Simulation summary

| Compound | Space group | System | Method | Remark | Result | experiment |
|---|---|---|---|---|---|---|
| CdPdP4 | Pc | - | DFT-PBEsol | - | mass density 5.314 g/cm³; average nearest-neighbour interatomic distance 2.279 Å; cell length a 6.159 Å; b-axis lattice constant 4.944 Å; c-axis lattice parameter 7.689 Å; lattice angle β of the conventional cell 113.8 ° | - |
| NiCoFe2 | Fm-3m | under 6 GPa pressure | DFT-PBEsol | - | electronic density of states near the Fermi level (within about 0.2 eV) 1.415 states/eV per atom; spin polarisation in the vicinity of the Fermi level -79.99 %; maximum atom-resolved spin moment 2.683 μ_B | - |
| InPdAu2 | P4/mmm | ε_biax = -3% in the (001) plane, all other strains zero | PET-MAD-S 1.6 (machine-learned potential) | - | minimum optical phonon frequency ω_min at the Γ point (imaginary modes negative) 73.34 cm⁻¹ | - |
| Al2GaIn5As6Sb2 | Pm | - | DFT (r2SCAN) | - | atomic volume 27.9 A^3/atom | - |
| NiPtGeSi | P21/m | - | DFT (r2SCAN) | - | electronic density of states near the Fermi level (within about 0.2 eV) 0.351 states/eV per atom | - |
| ordered Cd0.25Zn0.75Se | Pmm2 | (100) biaxial strain, ε = +1.2% | SevenNet-0 (machine-learned potential) | - | atomic volume 25.4 A^3/atom | - |
| Ni3Sb | P63/mmc | - | PET-OMAD-S (machine-learned potential) | without LO-TO splitting | top zone-centre optical mode 268 cm⁻¹ | - |
| ordered Zn0.5Hg0.5S | P3m1 | - | DFT-PBE | - | formation energy per atom -0.42 eV per atom | - |
| ZnMgSSe | P3m1 | - | DFT-PBEsol | - | cell length a 4.002 Å; c-axis lattice parameter 6.499 Å; mass density 3.697 g/cm³; average nearest-neighbour interatomic distance 2.384 Å; smallest first-neighbour distance of selenium 2.454 Å; longest Se–neighbour distance in the first coordination sphere 2.590 Å | - |
| Al4PAs2Sb | Amm2 | - | vdW-DF-cx | - | average electron effective mass 0.17 m_0 | - |
| Ba3ZrTi2O9 | Pmm2 | - | GLLB-SC | doubtful | hole eff. mass (directional harmonic avg.) 1.548 m_0 | - |
| SnGe13 | Cm | (010) biaxial strain, ε = -2% | SevenNet-l3i5 (machine-learned potential) | - | total energy per atom referenced to zero strain 5.810 meV/atom; mean biaxial stress (tension positive) -1.912 GPa | - |
| PtNa2H4 | I4/mmm | ε_biax = +3% in the (100) plane, all other strains zero | DFT-PBEsol | doubtful | hole eff. mass (directional harmonic avg.) 2.283 m_0 | - |
| SnMgSi2O7 | C2 | - | DFT-PBE | - | atomic volume 11.6 A^3/atom | - |
| Ti2RhRu | P4/mmm | - | PET-OMat-S (machine-learned potential) | - | elastic stiffness c44 66.23 GPa; Hill-averaged Poisson ratio 0.353; polycrystalline longitudinal sound velocity 5.697 km/s; transverse sound velocity vt of the polycrystalline aggregate 2.718 km/s; Debye temperature from elastic wave velocities 371.0 K | - |
| B1 niobium monocarbide | - | - | DFT-PBE | - | electronic density of states near the Fermi level (within about 0.2 eV) 0.361 states/eV per atom; ⟨vF⟩ 8.208 10⁵ m/s | - |
| CuCo | P3m1 | (0001) biaxial strain, ε = +1% | PET-OMat-S (machine-learned potential) | - | total energy per atom referenced to zero strain 2.406 meV/atom; mean biaxial stress (tension positive) 3.304 GPa | - |
| TiCl2 | P-3m1 | at 0.5 GPa | hybrid DFT (HSE06) | doubtful | magnetization M 0.08 μ_B/atom | - |
| MoSSe | - | two-dimensional (2D) nanosheet | HSE06@PBE | - | calculated VBM–CBM gap 2.25 eV | - |
| TaNb3CO3 | R3m | - | MACE-MPA-0 (machine-learned potential) | without LO-TO splitting | top zone-centre optical mode 588 cm⁻¹ | - |
| ordered Sc0.5In0.5N | P4/mmm | -3% uniaxial deformation along [110] | SevenNet-l3i5+D3(BJ) (machine-learned potential) | - | atomic volume 11.8 A^3/atom | - |
| InB2N3 | - | two-dimensional (2D) nanosheet, +1.5% in-plane uniaxial strain perpendicular to the shortest lattice vector | PET-OMAD-S (machine-learned potential) | - | total energy per atom referenced to zero strain 4.243 meV/atom; uniaxial stress (tension positive) 2.566 N/m | - |
| ZnPdFe2 | P4/mmm | - | DFT-PBEsol | not the ground state | calculated VBM–CBM gap 0.00 eV | - |
| antimony(III) oxide | Fdd2 | keeping the Au2O3 lattice | DFT-PBE | doubtful | calculated VBM–CBM gap 0.98 eV | unstrained Sb2O3 (Fd-3m): optical gap = 4.0 eV (roughly, for indirect transitions, at an unstated temperature, by optical measurements) |
| filled skutterudite Fe4LaP12 | - | -2.4% uniaxial deformation along [111] | TPSS | - | electronic density of states near the Fermi level (within about 0.4 eV) 0.293 states/eV per atom | - |
| ordered HgTe0.5S0.5 | P-4m2 | - | Stillinger-Weber (force field) | without LO-TO splitting | top zone-centre optical mode 332 cm⁻¹ | - |
| PtCo3Fe2 | Cmmm | [001] axis strained by -3%, remaining dimensions unchanged | DFT-PBEsol | - | electronic density of states near the Fermi level (within about 0.2 eV) 0.829 states/eV per atom; spin polarisation in the vicinity of the Fermi level -62.28 %; maximum atom-resolved spin moment 2.723 μ_B; total energy per atom referenced to zero strain 12.63 meV/atom; σ_uniaxial (tensile > 0) -10.64 GPa | - |
| TiSi3O8 | R3m | - | DFT (LDA) | doubtful: the differences between the cells may be largely numerical noise or rounding | hole eff. mass (directional harmonic avg.) 1.458 m_0 | - |
| ZrPtAs2Cl2 | P2/m | at 6 GPa | r2SCAN+D3(BJ) | - | atomic volume 19.6 A^3/atom | - |
| InSc2YN4 | R-3m | - | DFT-PBEsol | - | atomic volume 12.3 A^3/atom | - |
| ordered W0.75Mo0.25O3 | I4mm | under 4 GPa pressure | DFT (r2SCAN) | doubtful | hole eff. mass (directional harmonic avg.) 1.598 m_0 | - |
| GaAl4InN6 | P3m1 | - | PET-OMat-S (machine-learned potential) | - | formation energy per atom -0.99 eV per atom | - |